Simulation summary

1. Mg₂Al₂S₂Se₃ (P3̄m1, #164): HISS theoretical smallest direct gap 2.924 eV
2. V₃Te₂ (I4/mmm, #139): rVV10 lowest optical phonon at the zone centre (negative if imaginary) 45.92 cm⁻¹
3. NbMoPtAl5 (Pmm2): PBEsol theoretical band gap 0.00 eV
4. LaAu₆ (C2/c, #15), (010) slab, 7.8 Å thick film: SevenNet-0 (machine-learned potential) surface energy 0.77 J/m²
5. K₅H₄F (Immm, #71): LDA (remark: doubtful) hole mass (harmonic mean over directions) 1.539 m_e
6. ZrTiSnS₆ (P3m1, #156), point defect Ga_Ti, site fraction 1/4: HSE03 theoretical widest gap near the Fermi level 0.502 eV, theoretical gap between filled and empty levels 0.000 eV
7. ordered Sn₀.₂₅Ge₀.₇₅S₀.₅Se₀.₅ (R3m, #160): r2SCAN (remark: doubtful: it relaxed to a cell whose proportions differ from the given one's by over 8%) theoretical widest gap near the Fermi level 0.300 eV, theoretical gap between filled and empty levels 0.300 eV
8. ordered Hg₀.₂₅Zn₀.₇₅Te (Pmn2₁, #31): r2SCAN lattice constant a 8.776 Å, lattice constant b 7.598 Å, lattice constant c 7.229 Å
9. 2H delafossite copper(I) aluminate, point defect Pt_Cu, site fraction 1/8: PBEsol (remark: doubtful) net spin moment of the cell 0.250 μB, largest spin moment on one atom 0.064 μB
10. In₄Al₂P₃As₃ (Pmm2, #25), neutral point defect As_In (site 3 of 4), cell size N_atoms = 24: r2SCAN mean outward shift of the defect site's first shell of neighbours -0.002 Å, largest shift of a host atom 0.018 Å
11. Ca₂LaAl₉ (C2/m, #12), neutral point defect v_Ca, 36-site supercell, all Δμ = 0 relative to the elemental phases: PET-OMat-S (machine-learned potential) formation energy 2.06 eV
12. ordered In₀.₅Al₀.₅As₀.₅Sb₀.₅ (Pmn2₁, #31), (100) slab, 15.1 Å thick film: r2SCAN ionization energy 5.14 eV
13. FrRbCu₂Te₂ (Cm, #8), point defect Mn_Cu (site 1 of 2), site fraction 1/12: r2SCAN substitution energy 0.57 eV
14. TiGa (P1̄, #2): HSE06 density of states within about 0.4 eV of the Fermi level 0.552 states/eV per atom
15. Y₆Ni₆Al₂Ga (Immm, #71): r2SCAN density 6.020 g/cm³, mean distance to the nearest neighbour 2.648 Å, lattice constant a 5.365 Å, lattice constant b 8.294 Å, lattice constant c 12.51 Å, mean distance from Ga to its 4 nearest neighbours 2.546 Å
16. Li2Mn2TiSe6 (P-31m): r2SCAN density 4.824 g/cm³, mean distance to the nearest neighbour 2.594 Å, lattice constant a 6.357 Å, lattice constant c 6.348 Å, mean distance from Li to its 6 nearest neighbours 2.730 Å
17. IrPdNi₂Si₂ (P4mm, #99), neutral point defect v_Ni, cell size N_atoms = 24: r2SCAN mean outward shift of the defect site's first shell of neighbours -0.051 Å, largest shift of a host atom 0.142 Å
18. Ba2ZnO3 (C2/c): HSE06 (remark: doubtful: it includes the strain energy of another functional's geometry) formation energy -2.28 eV per atom
19. Sc₄RhPd₃ (P4/mmm, #123), (110) slab, 11.3 Å thick film: PET-MAD-S 1.6 (machine-learned potential) surface energy 1.39 J/m²
20. MgScZr₂, (110)-oriented film, thickness ≈ 9 Å, Zn substituted for the outermost Mg: r2SCAN density of states within about 0.2 eV of the Fermi level 1.270 states/eV per atom
21. ScFeSi (P6̄2m, #189): LDA (remark: doubtful) volume 13.7 Å³ per atom
22. Co8Pt (I4/mmm), neutral Co vacancy (next to 10 Co and 2 Pt), 27-atom cell: r²SCAN+rVV10 density of states within about 0.4 eV of the Fermi level 0.784 states/eV per atom, spin polarisation near the Fermi level -63.66 %, net spin moment of the cell 45.1 μB, largest spin moment on one atom 2.072 μB
23. AuBi₂Sb (R3̄m, #166), (101̄0) slab, 6.2 Å thick film: r2SCAN mean distance to the nearest neighbour 2.883 Å, distance between the film's outermost nuclei 7.016 Å, shortest distance between two atoms 2.793 Å
24. SrZn2P2 (I4/mmm), (100) surface, 11.7 Å film: r2SCAN theoretical smallest direct gap 0.490 eV; vs experimental value: bulk SrZn2P2 (P-3m1): smallest direct gap 1.89 eV (powder, diffuse reflectance)